Q: What does HSE06+D3 give for TlBi2In3S9 (#11)?
A: The calculated E_g (direct) is 2.37 eV, the mass per unit volume is 6.11 g/cm3 and the decomposition energy (negative if stable) is 33 meV atom⁻¹.

Q: What does r2SCAN give for NiSn (#194)?
A: The mass per unit volume is 8.67 g/cm3, the decomposition energy (negative if stable) is -16 meV atom⁻¹, the cohesive energy is 4.17 eV atom⁻¹ and the DOS at E_F is 0.48 per eV per atom.

Task: estimate the an estimate of Ce³⁺'s light (r²SCAN+U ΔSCF and a learned potential's force constants, scaled to measurement) result for Gd10Lu3Sc3O24 (#2).
Answer: predicted energy of the 5d–4f luminescence of Ce³⁺ 2.83 eV

Q: What does r2SCAN give for MgZnSe2 (#26)?
A: The elastic shear modulus is 22 GPa and the E is 58 GPa.

Q: What does r2SCAN give for Cu2Se (P-1)?
A: The B_0 is 48 GPa.

Q: What does band alignment (HSE06, as a correction to r²SCAN+rVV10) give for the (21-31) surface of Ac6WO12 (R-3) (against: Si) (remark: about 0.3 eV less on a face of like energy)?
A: The energy barrier for hole transfer from silicon at the most stable face with the HSE06 hybrid functional is 0.62 eV and the min(CBO, VBO) vs. Si (HSE06) is 0.62 eV.

Q: What does r2SCAN give for SrCu9Al4 (#166)?
A: The elastic shear modulus is 35 GPa and the E is 93 GPa.

Task: estimate the r2SCAN result for Ca2GaSb(BO3)4 (#2).
Answer: B_0 129 GPa

Q: What does r²SCAN+rVV10 give for a Ra4Pt2Se(0001) slab (#166)?
A: The surface formation energy is 0.32 J/m^2.

Task: estimate the r2SCAN result for Ba6Zn2MnHfMo2O18 (#139).
Answer: elastic shear modulus 75 GPa and E 191 GPa

Q: What does r²SCANh give for Ca16La7Sb8AsO48 (#1)?
A: The mass per unit volume is 5.19 g/cm3 and the decomposition energy (negative if stable) is 83 meV atom⁻¹.

Q: What does r2SCAN give for Ti9In4C6 (#164)?
A: The mass per unit volume is 6.02 g/cm3, the decomposition energy (negative if stable) is 9 meV atom⁻¹, the cohesive energy is 5.96 eV atom⁻¹ and the DOS at E_F is 0.32 per eV per atom.

Task: estimate the HSE06 result for SrPdO3 (#62).
Answer: calculated E_g (direct) 1.27 eV and calculated band gap with SOC 1.27 eV

Q: What does r2SCAN give for a MnPd4(121) slab (#87)?
A: The surface formation energy is 1.50 J/m^2.

Q: What does r2SCAN give for TiAl2Si (#119)?
A: The E_form is -0.42 eV atom⁻¹.

Task: estimate the r2SCAN result for a NaAgF2(10-14) slab (#166).
Answer: VBM depth below vacuum 5.65 eV

Q: What does r²SCAN+U give for MnFeSnSb2(PO4)6 (#146)?
A: The volume per atom is 12.8 Å^3/atom.

Q: What does r2SCAN give for a TaPt3(201) slab (#11)?
A: The surface formation energy is 2.24 J/m^2.

Task: estimate the r2SCAN result for Ta2CS (#164).
Answer: mass per unit volume 10.88 g/cm3, decomposition energy (negative if stable) 4 meV atom⁻¹, cohesive energy 7.55 eV atom⁻¹ and DOS at E_F 0.21 per eV per atom

Task: estimate the r²SCAN+rVV10 result for GdSeI (Pmmn).
Answer: magnetization M 0.00 μ_B/atom

Q: What does r²SCAN+rVV10 give for InSiS3 (#148)?
A: The E_form is -0.74 eV atom⁻¹.

Q: What does PBEsol give for MgSc2Zr2N5 (#139)?
A: The B_0 is 227 GPa.

Task: estimate the r2SCAN result for a Ca3Zr5O13(111) slab (#2).
Answer: surface formation energy 1.15 J/m^2

Q: What does HSE06 give for La17GdCu6O36 (#12) (remark: the magnetic order is undecided)?
A: The max. atomic moment is 6.90 Bohr magnetons and the magnetization is 0.09 T.